{"formula": "Ge2ZrTiO6", "sg": "Fm-3m", "xc": "BLYP", "remark": "without LO-TO splitting", "ω_max(Γ) [cm-1]": 831}
{"formula": "YSi2", "sg": "P6/mmm, #191", "xc": "MACE-MPA-0 (machine-learned potential)", "remark": "without LO-TO splitting", "ω_max(Γ) [cm-1]": 363}
{"formula": "CuGaSTe", "sg": "R3m", "xc": "PET-MAD-S 1.6 (machine-learned potential)", "remark": "without LO-TO splitting", "ω_max(Γ) [cm-1]": 380}
{"formula": "Ga4TeSe3", "sg": "P3m1, #156", "case": "under uniaxial strain of +2.25% in the [11-20] direction", "xc": "rVV10", "remark": "without LO-TO splitting", "ω_max(Γ) [cm-1]": 277}
{"formula": "Ga3Al2As5", "sg": "R3m, #160", "xc": "GFN1-xTB (tight binding)", "remark": "without LO-TO splitting", "ω_max(Γ) [cm-1]": 347}
{"formula": "δ′-NbN", "sg": "P6_3/mmc, #194", "xc": "MACE-MPA-0 (machine-learned potential)", "remark": "without LO-TO splitting", "ω_max(Γ) [cm-1]": 613}
{"formula": "Li5NbO5", "sg": "C2/m, #12", "xc": "PBEsol", "remark": "without LO-TO splitting", "ω_max(Γ) [cm-1]": 722}
{"formula": "tetradymite-type Sb2SeTe2", "case": "biaxially strained by -1% in the (0001) plane", "xc": "SevenNet-l3i5+D3(BJ) (machine-learned potential)", "remark": "without LO-TO splitting", "ω_max(Γ) [cm-1]": 190, "measured": "unstrained Sb2SeTe2 (rhombohedral tetradymite-type, R-3m): highest zone-centre phonon 168 cm⁻¹ (300 K, polarised micro-Raman)"}
{"formula": "SnSi5C4Ge2", "sg": "P3m1, #156", "xc": "PET-OMAD-S (machine-learned potential)", "remark": "without LO-TO splitting", "ω_max(Γ) [cm-1]": 794}
{"formula": "Ni4Al3In", "sg": "Im-3m, #229", "xc": "PBEsol", "remark": "without LO-TO splitting", "ω_max(Γ) [cm-1]": 316}
{"formula": "Ru3Ni5Ge2Si2", "sg": "P3m1", "xc": "PET-OMat-S (machine-learned potential)", "remark": "without LO-TO splitting", "ω_max(Γ) [cm-1]": 328}
{"formula": "La2BiAl3O9", "sg": "Cmmm, #65", "xc": "PBE", "remark": "without LO-TO splitting", "ω_max(Γ) [cm-1]": 715}
{"formula": "Sc3Ga2N5", "sg": "C2/m", "case": "on the lattice of Sc3Al2N5", "xc": "PBE", "remark": "without LO-TO splitting", "ω_max(Γ) [cm-1]": 622}
{"formula": "MgZn4O5", "sg": "R3m, #160", "xc": "SevenNet-0 (machine-learned potential)", "remark": "without LO-TO splitting", "ω_max(Γ) [cm-1]": 586}
{"formula": "α-B", "case": "under uniaxial strain of +1.5% in the [1-100] direction", "xc": "LDA", "remark": "without LO-TO splitting", "ω_max(Γ) [cm-1]": 1191}
{"formula": "RuCo2NiSi8", "sg": "P2/m, #10", "xc": "PBE", "remark": "without LO-TO splitting", "ω_max(Γ) [cm-1]": 381}